Computed values

crystal & space group & case & method & remark & result & measured \\
\hline
Ge2ScGaTe5 & P3m1 & - & revPBE & - & near-Fermi-level density of states (DOS, window half-width ≈ 0.2 eV) 0.368 states/eV per atom & - \\
ordered In₀.₅Al₀.₅Sb & P4̄m2, #115 & - & SCAN & - & directional harmonic mean hole mass ⟨1/mh*⟩⁻¹ 0.097 m₀ & - \\
FeKS₂ & C2, #5 & with the lattice vectors of KFeSe₂ & GGA-PBE & - & magnetic moment per atom 0.00 μB per atom & - \\
WMoN2 & P-3m1 & - & AM05 & doubtful: it includes the strain energy of another functional's geometry & total energy with respect to the Cm-ordered phase 8.242 meV per atom & - \\
wurtzite GaN & P63mc & +2% biaxial strain in the (0001) plane, other dimensions held & GFN1-xTB (tight binding) & - & E_strain 7.385 meV per atom; half-trace of the in-plane stress tensor (compression negative) 4.317 GPa & - \\
SnSi₂O₆ & C2, #5 & with the lattice vectors of GeSi₂O₆ & HSE03 & - & computed energy gap 5.02 eV & - \\
AlCo & R3̄m, #166 & - & PET-OMat-S (machine-learned potential) & - & average volume per atom 12.4 Å³ per atom & - \\
InHfBaGe₂ & Cmmm, #65 & - & PET-OMAD-S (machine-learned potential) & - & enthalpy of formation -0.38 eV/atom & - \\
ordered TiS₀.₄Se₁.₆ & P3̄m1, #164 & - & LDA & doubtful: it includes the strain energy of another functional's geometry & enthalpy of formation -1.21 eV/atom & - \\
Cs₂PNO₆ & Pm, #6 & +2% (100) biaxial strain & GGA-PBEsol & - & lattice parameter a 4.978 Å; b lattice parameter 6.123 Å; lattice parameter c 7.843 Å; mass per unit volume 2.975 g/cm3; mean nearest-neighbour distance 1.703 Å; shortest Cs nearest-neighbour distance 2.997 Å & - \\
ε-Fe₃N & - & - & GGA-PBEsol & - & near-Fermi-level density of states (DOS, window half-width ≈ 0.2 eV) 0.865 states/eV per atom; degree of spin polarisation around EF -34.90 %; highest spin moment of any atom 1.948 μ_B & ordered moment 2 μB (powder, for Fe, SQUID magnetometry) \\
GeSb₂Te₄ & I4̄m2, #119 & - & MACE-MPA-0 (machine-learned potential) & - & average volume per atom 32.1 Å³ per atom & - \\
CaCdF4 & R-3m & +0.75% biaxial strain in the (10-10) plane & GGA-PBE & doubtful & directional harmonic mean hole mass ⟨1/mh*⟩⁻¹ 4.029 m₀ & - \\
LiBiV2O7 & P21 & - & PBE+U & - & enthalpy of formation -2.27 eV/atom & - \\
MoMnGe₂ & P2₁, #4 & - & MACE-MPA-0 (machine-learned potential) & - & lowest ω_opt(Γ) (< 0 if imaginary) 87.76 1/cm & - \\
SbGa₂P₂As & Imm2, #44 & - & PET-MAD-S 1.6 (machine-learned potential) & - & enthalpy of formation -0.05 eV/atom & - \\
Sn₂NiPd & Pmc2₁, #26 & +3% axial strain in the [010] direction & GGA-PBEsol & doubtful & E_strain 2.761 meV per atom & - \\
ScLuPCl & R3m, #160 & - & LAK & - & computed energy gap 0.00 eV & - \\
LiAgGa2S4 & I-42m & +1.2% biaxial strain in the (001) plane & PET-OMat-S+D3(BJ) (machine-learned potential) & - & average volume per atom 20.4 Å³ per atom & - \\
HfV4N5 & Immm & - & GGA-PBEsol & - & near-Fermi-level density of states (DOS, window half-width ≈ 0.2 eV) 0.663 states/eV per atom & - \\
NaCl-type InTe & - & +0.5% (001) biaxial strain & revPBE & - & near-Fermi-level density of states (DOS, window half-width ≈ 0.2 eV) 0.436 states/eV per atom & - \\
RuSrO₃ & Imma, #74 & +1.5% (001) biaxial strain & GGA-PBEsol & - & lattice parameter a 5.569 Å; b lattice parameter 7.894 Å; lattice parameter c 5.514 Å; mass per unit volume 6.486 g/cm3; mean nearest-neighbour distance 2.079 Å; shortest Sr nearest-neighbour distance 2.451 Å & unstrained RuSrO3 (orthorhombic, Pnma): density 6.484 g/cm³ \\
Mg2SnGeO6 & R3 & - & GGA-PBEsol & - & CBM effective mass 0.31 m₀ & - \\
TiSi₃O₈ & C2/m, #12 & +1.5% (010) biaxial strain & GGA-PBE & - & longest Ti bond length in the first coordination shell 2.019 Å; ε⊥ (normal to the (010) plane) -0.833 % & - \\